First-principles data

InGa2Al3As6 in P3m1, on the lattice of InGa2Al3P6 | SOGGA11-X | theoretical band gap 3.33 eV
TiCo6Ge6 in P6/mmm, #191, -2.25% uniaxial strain along [0001] | OFR2 | theoretical band gap 0.00 eV
SrRuTeO6 in P312, #149 | HSE06 | theoretical band gap 1.90 eV
γ-TaNO, +1.5% shear strain between [100] and [010] | revTPSS | theoretical band gap 2.27 eV [experimental value: unstrained TaNO (C2/m): optical gap = 2.15 eV (roughly, at an unstated temperature)]
MgScInSiO6 in R3, #146, on the lattice of MgAlInSiO6 | HSE06 | theoretical band gap 5.56 eV
TaSi2 in Cmcm, on the lattice of ZrSi2 | r2SCAN | theoretical band gap 0.00 eV [experimental value: unstrained TaSi2 (P6222): band gap = 0 eV (a metal, no gap)]
Hf3Ti3CoSeS in P-6, #174, +1.6% biaxial strain in the (0001) plane | HISS+SOC | theoretical band gap 0.00 eV
ordered PbMgS0.5Se1.5 in P3m1, #156 | GW (G₀W₀@HSE06) | theoretical band gap 2.10 eV
Ag2Al2S3Te in C2, +0.8% uniaxial strain along [001] | HSE06 | theoretical band gap 2.62 eV
BaCdO2 in P3_121, #152 | DD-RSH-CAM | theoretical band gap 3.96 eV
La2Ru3CoGa4 in P-4m2 | vdW-DF3-opt2 | theoretical band gap 0.00 eV
Ti2Nb2WRu3 in P4mm, #99 | rev-vdW-DF2 | theoretical band gap 0.00 eV